DFT results

1. Pb2LaTaO6 (C2/m): GGA-PBEsol calculated energy gap 1.81 eV
2. K3TeF (Pm-3m), -1.2% biaxial strain in the (001) plane: PBE+D3 (remark: doubtful) calculated energy gap 2.56 eV
3. AlZnScO4 (R3m): r2SCAN+rVV10 calculated energy gap 3.78 eV
4. Sn5MgO6 (P4mm): HSE06@PBE calculated energy gap 0.94 eV
5. Cd6S3Se2Te (P3m1): HSE03 calculated energy gap 0.48 eV
6. WTi (Cmmm), +0.8% biaxial strain parallel to (010): WC calculated energy gap 0.00 eV
7. ordered Hf0.25Ti0.75O2 (C2/m), +3.6% shear, axes [001] and [010]: GW (G₀W₀@PBE) calculated energy gap 3.33 eV
8. MoCrO6 (P2_1/m), -2.25% biaxial strain in (001), no Poisson relaxation: rev-vdW-DF2 calculated energy gap 1.23 eV
9. NaCuSe (P4/nmm), +2% uniaxial strain along [110]: HSE calculated energy gap 1.25 eV
10. ordered In0.5Al1.5O3 (C2/m): LDA calculated energy gap 3.40 eV
11. Sn2TaSrSi2 (Amm2): GGA-PBE calculated energy gap 0.00 eV
12. Sn6GePb9 (R3m): RPBE calculated energy gap 0.00 eV
13. Li6PBi (P-6m2), +0.75% biaxial strain parallel to (0001): PBE0 calculated energy gap 1.38 eV
14. HfSiO4 (P-3m1): HSE06@PBE calculated energy gap 5.47 eV [experiment: HfSiO4 (amorphous): band gap 6.0 eV]
15. ordered Ga0.75In0.25N (P-43m): PBE0 calculated energy gap 2.91 eV [experiment: Ga0.75In0.25N (alloy, wurtzite, P63mc): band gap 2.71 eV (film, spectroscopic ellipsometry)]
16. beta-SnF2 (P212121), -2% uniaxial strain along [100]: HSE06@PBE calculated energy gap 4.25 eV
17. Ru2AlKO6 (Imm2), +0.5% biaxial strain parallel to (001): r2SCAN+rVV10 calculated energy gap 0.00 eV
18. 33R-SiC (R3m): HSE calculated energy gap 2.91 eV [experiment: band gap 3.0 eV (33R)]
19. AlTiBi2O6 (P4/mmm), external pressure of 9 GPa: revTPSS calculated energy gap 0.00 eV
20. CaNaAsO4 (Pnma), +4.5% biaxial strain parallel to (001): B3LYP calculated energy gap 5.54 eV
21. CrZrCN (P4/mmm): GGA-PBEsol calculated energy gap 0.00 eV
22. SbVTe4, nanosheet, +1.5% in-plane uniaxial strain perpendicular to the shortest lattice vector: GGA-PBE calculated energy gap 0.00 eV
23. ordered In0.5Al0.5P (P-4m2): B3PW91 calculated energy gap 2.78 eV [experiment: In0.5Al0.5P (zincblende random alloy, F-43m): smallest direct gap 2.6 eV (film, low-temperature optical absorption)]
24. Ga2NSb (R3m): GGA-PBEsol calculated energy gap 0.00 eV